Compound & Symmetry & System & experiment & Method & Remark & Magnetic moment [μ_B/atom] \\
\hline
orthorhombic CoNiPd4 & Amm2 & at the lattice parameters of IrNiPd4 & - & DFT (PBEsol) & - & 0.70 \\
Hf2VSe4Te2 & C2/m & at 6 GPa & - & v2-sregTM & - & 0.17 \\
tetragonal Co2NiIn & P4/mmm & - & - & DFT-LDA & - & 0.69 \\
Nb2VPt & P42/mmc & spins ferromagnetic & - & OFR2 & - & 0.19 \\
orthorhombic Ni3Fe & Pmmn & -3% (001) biaxial strain & unstrained Ni3Fe (Pm-3m): saturation moment per atom = 1.183 μB (magnetic induction) & AM05 & - & 1.11 \\
trigonal NbV3Se6Te2 & P3m1 & - & - & r²SCAN+D3(BJ) & - & 0.32 \\
hexagonal Co6BGa2 & P-62m & spin-polarized, FM & - & DFT-LDA & - & 0.59 \\
orthorhombic U3O8 & Cmmm & C222 starting geometry & - & BEEF-vdW & - & 0.18 \\
tetragonal Co3Al2 & P4/mmm & +1% (001) biaxial strain & - & rSCAN & - & 0.52 \\
CoIr4Zn & P4/mmm & - & - & r2SCAN meta-GGA & - & 0.30 \\
monoclinic MnGeO4 & C2/m & - & - & rVV10 & - & 0.50 \\
trigonal CsCrSO6 & P312 & parallel (FM) spin order & - & HSE06 hybrid DFT & - & 0.11 \\
monoclinic MnCoPdAu6 & Cm & - & - & r²SCAN+rVV10 & - & 0.74 \\
monoclinic ScBi3Ru2O9 & C2/m & P = 15 GPa & - & HSE06 hybrid DFT & - & 0.14 \\
tetragonal MnTe & P4/nmm & - & - & PBEsol+SOC & not the ground state & 0.83 \\
monoclinic TiCr2S6 & C2/m & +0.75% strain applied along the [010] axis & - & HSE06 hybrid DFT & - & 0.50 \\
CoPtAs & F-43m & on the lattice of CoNiAs & - & rSCAN & - & 0.13 \\
monoclinic Co3Pt2Cu & C2/m & - & - & DFT (PBEsol) & - & 0.95 \\
monoclinic Sr4CrFeO6 & C2/m & +1.6% axial strain along [001] at fixed cross-section & - & HSE06 hybrid DFT & - & 0.00 \\
triclinic Cd2Mn2SSe3 & P1 & +2.4% axial strain along [001] at fixed cross-section & - & HSE06 hybrid DFT & - & 0.00 \\
tetragonal PuNTe & P4/nmm & - & - & DFT-LDA & - & 1.15 \\
trigonal VHf3S4Te4 & P3m1 & sheared by +2.4% between the [11-20] and [0001] axes & - & mBEEF & - & 0.10 \\
cubic MnCo7 & Fm-3m & P = 9 GPa & - & r2SCAN meta-GGA & - & 1.94 \\
BaLaFeO4 & I4mm & - & - & HSE06 hybrid DFT & - & 0.71 \\